Calculated properties

Formula  Symmetry  Case  Functional  Remark  Result  experiment
ordered Ge₀.₅Sn₀.₅O₂  C2, No. 5  -  RPBE  doubtful: it includes the strain energy of another functional's geometry  formation enthalpy -1.32 eV per atom  -
In₂Si₂₅C₂₇  Imm2, No. 44  closely spaced impurity pair  PBE  doubtful: it includes the strain energy of another functional's geometry  pair binding energy (negative = bound) -0.370 eV  -
NbGeSb  P4/nmm, No. 129  (100) surface, 9.2 Å thick layer  PW91  doubtful: it includes the strain energy of another functional's geometry  surface energy γ 1.39 J/m2  -
SrCu₂O₃  Pmmn, No. 59  substitutional lutetium on the strontium site, site fraction 1/8  PBE  -  electronic DOS in a window of about ±0.4 eV centered on the Fermi energy 0.320 states/eV per atom  -
C  R-3m  sheet, 4 layers  r2SCAN+rVV10  doubtful  electron work function 4.35 eV  C (single-layer graphene, P63/mmc): work function 4.57 eV (monolayer)
W3MoS8  Imm2  neutral S vacancy (site 4 of 4), 24-atom cell, from the pure elements  PBE+D3(BJ)  -  ΔE_f 3.37 eV  -
body-centered tetragonal zinc oxide  -  (100) surface, 8.3 Å thick layer  WC  -  IP 5.48 eV  ZnO (P63mc): ionisation energy 7.82 eV (photoemission threshold)
Cu₂TlTe₂  I4/mmm, No. 139  -  LDA  -  electronic DOS in a window of about ±0.2 eV centered on the Fermi energy 0.346 states/eV per atom  -
ordered In₀.₇₅Ga₀.₂₅Sb₀.₇₅P₀.₂₅  Pm, No. 6  -  PBEsol  -  formation enthalpy -0.07 eV per atom  -
NaAgLi2H8N4  C2  -  revPBE  -  electron effective mass m* 0.58 mₑ  -
ordered AlP₀.₆Sb₀.₄  Cm, No. 8  -  PBE  -  directionally averaged hole effective mass (harmonic mean) 0.310 mₑ  -
TiAlO₃  R3c, No. 161  (112̄0) surface, 7.4 Å thick layer  PBEsol  -  surface energy γ 1.54 J/m2  -
In₂GaAl₃N₆  P3m1, No. 156  neutral gallium-on-indium antisite defect (site 1 of 2), periodic cell with 36 atoms  PBE  -  average displacement of first-nearest-neighbor atoms away from the defect site -0.151 Å; largest displacement magnitude among host-lattice atoms 0.178 Å  -
wurtzite AlP  P63mc  (10-10) surface, 10.1 Å film  MS2  -  IP 5.98 eV  -
SnTe (tin telluride)  R3̄m, No. 166  2D slab, N = 2 layers  PBEsol  -  IP 4.33 eV  -
BaSrCl4  P4/mmm  (101) surface, 8.2 Å film  HSE06@PBE  -  conduction band minimum below the vacuum level 1.55 eV  -
PdNi₅  P2/m, No. 10  (001) surface, 6.1 Å thick layer  PBEsol  -  theoretical E_g 0.00 eV  -
ordered Cs₀.₂₅K₀.₇₅Cl  R3̄m, No. 166  (112̄0) surface, 4.6 Å thick layer  PBE  -  IP 5.94 eV  -
ordered CdS₀.₅Se₀.₅  P3m1, No. 156  (112̄0) surface, 8.4 Å thick layer  PBE0@PBE  -  theoretical minimum direct band gap 3.292 eV  -
ordered K₀.₂₅Li₀.₇₅NbO₃  R3, No. 146  -  MACE-MPA-0 (machine-learned potential)  -  shear modulus (VRH average) 33.58 GPa; aggregate Young's modulus Y (VRH) 88.00 GPa; maximum zone-centre vibrational frequency of the computational cell 877.7 1/cm; LiNbO₃–KNbO₃ mixing energy (R3c endmembers as reference) 42.93 meV atom⁻¹; Voigt-Reuss-Hill Poisson ratio ν_VRH 0.310; longitudinal acoustic velocity (polycrystalline average) 5.328 km s⁻¹  -
WTiC2  -  (11-20) film, about 8 Å thick ({110} on the underlying cubic axes), with Nb for the outermost Ti  PBE  -  electron work function 4.09 eV  -
Cu2ZnSnS4  I-4  -  PBEsol  -  lattice parameter along the a axis 5.381 Å; lattice constant c 10.75 Å  a = 5.425, c = 10.867 Å (powder X-ray diffraction)
Nb  Im-3m  (110) surface, 13.9 Å film  PBE  -  electron work function 4.13 eV  work function 4.63 eV ((110) face)
Mg3Cd3SeTe5  P3m1  Sb substituting for Mg (site 2 of 3), 1 in 9  HSEsol  -  theoretical energy gap between occupied and unoccupied states 0.000 eV; total spin moment per cell 0.994 μB; largest atomic spin magnetic moment 0.216 μB  -
HfSSe  C2/m, No. 12  2D slab, 1 layer thick  PBE  -  theoretical minimum direct band gap 0.793 eV  -
TaNbVN3  P-6  -  SCAN  doubtful  electronic DOS in a window of about ±0.4 eV centered on the Fermi energy 0.190 states/eV per atom  -
VPtNi  Imm2, No. 44  -  PW91  -  electronic DOS in a window of about ±0.2 eV centered on the Fermi energy 0.847 states/eV per atom; average band velocity magnitude at E_F 3.458 10⁵ m/s  -
ordered In₀.₅Ga₀.₅Se  R3m, No. 160  2D slab, N = 4 layers  HSE06@PBE  doubtful  conduction band minimum below the vacuum level 4.21 eV  -
rhombohedral K₂Sn₂O₃  -  substitutional gallium on the tin site, site fraction 1/8  r2SCAN  doubtful: the moment doesn't fit the electron count, so bands are partly filled on this k-mesh  total spin moment per cell 0.750 μB; largest atomic spin magnetic moment 0.188 μB  -
Ba3PbS2O10  Cm  -  SevenNet-l3i5 (machine-learned potential)  -  mean atomic volume 18.2 Å³/atom  -
ordered Cs₀.₅Rb₀.₅AsO₂  Pmc2₁, No. 26  -  PW91  doubtful: it includes the strain energy of another functional's geometry  formation enthalpy -1.50 eV per atom  -
BeZn₃S₃Se  P3m1, No. 156  neutral selenium-on-sulfur antisite defect (site 2 of 3), 32-atom cell, μ_i = μ_i(pure element)  PBEsol  -  ΔE_f 0.46 eV  -